{"formula": "HfN₃NbZr", "sg": "P3̄m1, No. 164", "case": "+1% uniaxial strain parallel to [112̄0]", "xc": "DFT (PBE)", "volume [Å³/atom]": 11.5}
{"formula": "gamma-CuI", "sg": "F4̄3m, No. 216", "case": "initialized as B3 (zinc blende)", "xc": "PET-OMat-S+D3(BJ) (machine-learned potential)", "volume [Å³/atom]": 26.4, "experiment": "volume 29.08 Å³/atom (diffraction)"}
{"formula": "MoNi", "sg": "P4/mmm, No. 123", "case": "-0.8% equibiaxial strain in (001)", "xc": "r2SCAN meta-GGA", "volume [Å³/atom]": 12.9}
{"formula": "Ni", "sg": "P63/mmc", "xc": "r2SCAN meta-GGA", "volume [Å³/atom]": 10.6, "experiment": "Ni (Fm-3m): volume 10.94 Å³/atom (diffraction)"}
{"formula": "ZrZn", "sg": "Pm-3m", "xc": "optB88-vdW", "volume [Å³/atom]": 18.7, "experiment": "volume 18.56 Å³/atom (diffraction)"}
{"formula": "CoNi", "sg": "P4/mmm, No. 123", "case": "+0.75% equibiaxial strain in (001)", "xc": "EAM (force field)", "volume [Å³/atom]": 11.4}
{"formula": "MnTi2S2Se2", "sg": "C2/m", "xc": "SevenNet-0 (machine-learned potential)", "volume [Å³/atom]": 18.4}
{"formula": "H", "sg": "Cmmm, No. 65", "xc": "DFT-LDA", "volume [Å³/atom]": 8.3}
{"formula": "O₃SnZn", "sg": "R32, No. 155", "xc": "DFT (PBE)", "volume [Å³/atom]": 11.9}
{"formula": "As₄GeSiSn", "sg": "P2, No. 3", "case": "-0.5% equibiaxial strain in (001)", "xc": "DFT (PBE)", "volume [Å³/atom]": 24.9}
{"formula": "GdScTe2", "sg": "R-3m", "xc": "DFT (PBEsol)", "volume [Å³/atom]": 26.7}
{"formula": "Br₄LiSb", "sg": "R3̄m, No. 166", "xc": "PBE+D3(BJ)", "volume [Å³/atom]": 26.4}
{"formula": "Ag₆InSn", "sg": "P4/mmm, No. 123", "case": "+1% uniaxial strain parallel to [001]", "xc": "DFT (PBEsol)", "volume [Å³/atom]": 18.0}
{"formula": "Bi₂O₂Se", "sg": "I4/mmm, No. 139", "xc": "r²SCAN+D4", "volume [Å³/atom]": 18.3, "experiment": "volume 18.49 Å³/atom (diffraction)"}
{"formula": "KTi2CP", "sg": "P4mm", "xc": "r2SCAN meta-GGA", "volume [Å³/atom]": 22.1}
{"formula": "Bi₂O₆PbTi", "sg": "R3, No. 146", "case": "+2% equibiaxial strain in (0001)", "xc": "MACE-MPA-0+D3(BJ) (machine-learned potential)", "volume [Å³/atom]": 15.3}